First-principles data

Formula & Space group & Case & Functional & Remark & Result & experiment \\
\hline
trigonal Ba$_2$MgB$_6$O$_{12}$ & P$\bar{3}$m1 & - & DFT-r2SCAN & - & magnetic moment 0.00 μB per atom & - \\
triclinic Tl$_3$CdSbO$_5$ & P$\bar{1}$ & - & DFT-HSE06 & - & calculated least direct gap 2.66 eV & - \\
cubic intermetallic LiTiPdGa & F$\bar{4}$3m & - & DFT-HSE06 & - & calculated least direct gap 1.69 eV; density 6.82 g/cm³ & - \\
trigonal intermetallic CaMgZnBi$_2$ & P3m1 & - & DFT-r2SCAN & - & electron effective mass 0.07 electron masses & - \\
KBiSe2 & R-3m & - & DFT-HSE06 & - & calculated least direct gap 2.10 eV & KBiSe2 (alloy, Fm-3m): band gap 0.84 eV (diffuse reflectance) \\
hexagonal hafnium tungsten carbide (HfWC$_2$) & P6$_3$/mmc & - & DFT-PBE & - & density 14.21 g/cm³; cohesive energy 8.15 eV/atom; states at Fermi level 0.03 per eV per atom & - \\
tetragonal iron oxide (FeO) & I4$_1$/a & - & r2SCAN+U & - & density 5.80 g/cm³; energy above competing phases 15 meV/atom & FeO (cubic, Fm-3m): density 5700 kg/m³, or 5.7 g/cm³ (298 K) \\
NaAgIn2Te4 & I-4 & - & DFT-HSE06 & - & calculated least direct gap 1.48 eV & - \\
orthorhombic SiNBr & Pca2$_1$ & - & r2SCAN+D4 & - & density 3.57 g/cm³; energy above competing phases 12 meV/atom & - \\
TiSeI & P21/m & double counting: following, kelvin: 600 & PBEsol+DMFT at 600 K, paramagnetic & - & paramagnet's gap by DMFT 0.0 eV; mass enhancement by DMFT 1.5; electronic heat capacity coefficient γ by DMFT, per formula unit 8.3 mJ/(mol K²); paramagnet's largest lasting local moment along one axis by DMFT 0.4 μB; largest instantaneous local moment along one axis by DMFT 1.56 μB & - \\
TiOF & P4/mmm & - & DFT-r2SCAN & - & volume 10.7 Å³ per atom & - \\
Zr4I5Br3 & Pm & - & HSEsol & - & volume 30.1 Å³ per atom & - \\
hexagonal intermetallic HfPdGa & P$\bar{6}$m2 & - & DFT-PBE & - & volume 17.3 Å³ per atom & HfPdGa (P-62c): volume 16.99 Å³/atom (293 K, diffraction) \\
rhombohedral potassium samarium oxide (KSmO$_2$) & R$\bar{3}$m & - & r2SCAN+rVV10 & 4f moments left out & magnetic moment 0.00 μB per atom & - \\
rhombohedral intermetallic LaYIr$_4$ & R$\bar{3}$m & - & DFT-r2SCAN & - & shear modulus 79 GPa; Young's modulus 209 GPa & - \\
orthorhombic lithium manganese chloride (LiMnCl$_4$) & P2$_1$2$_1$2 & - & r2SCAN+U & - & largest atomic moment 3.78 μB; magnetisation 0.36 T; lead of parallel spins over the best other order 2.1 meV per magnetic atom & - \\